* NiZn₅O₆ (space group #156), (0001) plane strained biaxially by +2%: rigid-ion Morse (force field) strain energy Es 4.609 meV atom⁻¹, mean biaxial stress (tension positive) 2.922 GPa
* MnFe₂Pt₂Ni₇ (space group #47), uniaxially strained by +1% along [001]: PBE magnetization M 1.20 μB/atom
* stannite Cu₂ZnSnSe₄: r2SCAN volume per atom 23.1 Å³ per atom; vs expt.: volume = 22.93 Å³/atom (diffraction)
* ZrO2 (space group Pca21): HSEsol calculated minimum direct band gap 5.613 eV; vs expt.: ZrO2 (monoclinic, P21/c): smallest direct gap = 5.3 eV (electron energy loss spectroscopy)
* YVO4 (space group I41/amd): PBEsol wavenumber of the lowest-lying optical phonon at the Brillouin zone centre (negative if imaginary) 87.94 cm^-1, one-third of the trace of the high-frequency dielectric tensor 4.319, polarization-averaged long-wavelength refractive index 2.078, Δn (ne − no) 0.210; vs expt.: refractive index = 2.1 (tetragonal, single crystal, average index), size of the birefringence = 0.2225 (single crystal, at 633 nm, 298 K)
* zinc-blende InSb (space group F-43m): PBEsol formation energy -0.08 eV atom⁻¹; vs expt.: formation enthalpy = -0.158 eV/atom (zincblende, 300 K)
* ZrSiC₂ (space group #156): PBE (remark: doubtful) effective mass of electrons 0.96 m_e
* TlGaBi2 (space group P4/mmm), on the lattice of TlInBi2: PBEsol DOS within ~0.2 eV of EF 0.545 states/eV per atom
* Al₄PAsSb₂ (space group #8), (100) plane strained biaxially by +1%: PBEsol hole eff. mass (directional harmonic avg.) 0.204 m_e, strain energy Es 2.018 meV atom⁻¹, mean biaxial stress (tension positive) 1.293 GPa
* WNbO₄ (space group #187), (0001) plane strained biaxially by -2%: r2SCAN+D3(BJ) calculated band gap 0.00 eV
* Nb₂TiHfO₈ (space group #47): PET-OMat-S (machine-learned potential) (remark: without LO-TO splitting) top zone-centre optical mode 745 cm^-1
* RuCuBC (space group #38): PET-OMat-S (machine-learned potential) volume per atom 9.2 Å³ per atom
* WReS2Se2 (space group P3m1): LDA (remark: doubtful: it includes the strain energy of another functional's geometry) formation energy -0.56 eV atom⁻¹
* Ag₂CuSn (space group #31), (001) plane strained biaxially by -1%: r2SCAN DOS within ~0.2 eV of EF 0.255 states/eV per atom, strain energy Es 1.283 meV atom⁻¹, mean biaxial stress (tension positive) -1.126 GPa
* CdF₂ (space group #136): PBE (remark: doubtful) hole eff. mass (directional harmonic avg.) 2.673 m_e
* Ta₃Mo (space group #123), (001) plane strained biaxially by -1.5%: LDA wavenumber of the lowest-lying optical phonon at the Brillouin zone centre (negative if imaginary) 132.4 cm^-1
* HfSiSe₄ (space group #115): SevenNet-0 (machine-learned potential) elastic stiffness coefficient c11 66.00 GPa, elastic stiffness coefficient c12 91.30 GPa, elastic stiffness coefficient c13 47.45 GPa, elastic stiffness coefficient c33 71.97 GPa, elastic stiffness coefficient c44 -24.12 GPa
* Mn3Fe5 (space group Im-3m): PET-OMat-S (machine-learned potential) (remark: without LO-TO splitting) top zone-centre optical mode 316 cm^-1
* Ba₂YCu₃O₈ (space group #123), (001) plane strained biaxially by -1%: r2SCAN volume per atom 12.2 Å³ per atom
* Y2S3, sheet: vdW-DF-cx calculated minimum direct band gap 2.884 eV
* ordered Sn₀.₁₂₅Ge₀.₈₇₅Se (space group #8): LDA effective mass of electrons 0.22 m_e
* In₅Sn (space group #155): PBEsol DOS within ~0.2 eV of EF 0.458 states/eV per atom
* WMo₂S₆ (space group #156), uniaxially strained by -2% along [112̄0]: GFN1-xTB (tight binding) (remark: doubtful: it relaxed to a cell whose proportions differ from the given one's by over 8%) volume per atom 17.1 Å³ per atom
* GeSSe, two-dimensional crystal, uniaxial ΔL/L0 = -1.2% along the in-plane direction orthogonal to a shortest lattice vector: r2SCAN (remark: doubtful) electron affinity χ 5.62 eV
* B1 HfN, uniaxial [001] strain of -3%, laterally clamped: RPBE (remark: without LO-TO splitting) top zone-centre optical mode 548 cm^-1
* Mg₆SnS₄Te₃ (space group #71), (001) plane strained biaxially by +1%: PET-OMAD-S+D3(BJ) (machine-learned potential) strain energy Es 1.549 meV atom⁻¹, mean biaxial stress (tension positive) 1.201 GPa
* clinopyroxene MgGeO₃: rigid-ion Morse (force field) volume per atom 11.6 Å³ per atom; vs expt.: volume = 10.88 Å³/atom (293 K, diffraction)
* WMoSeTe₃ (space group #156), (0001) plane strained biaxially by -1%: LDA (remark: doubtful) hole eff. mass (directional harmonic avg.) 0.610 m_e
* Cr₃CoAg₃O₈ (space group #12): PBE+U unit-cell parameter a 10.31 angstrom, lattice parameter b 6.016 angstrom, lattice parameter c 7.226 angstrom, interaxial angle β in the conventional cell 120.5 degrees
* Pb₂ZrSnO₆ (space group #99): LDA formation energy -2.15 eV atom⁻¹
* HoNiPb (space group #62): PBE formation energy -0.41 eV atom⁻¹
* Sb₃GaPAs₃ (space group #25): PBEsol wavenumber of the lowest-lying optical phonon at the Brillouin zone centre (negative if imaginary) 48.02 cm^-1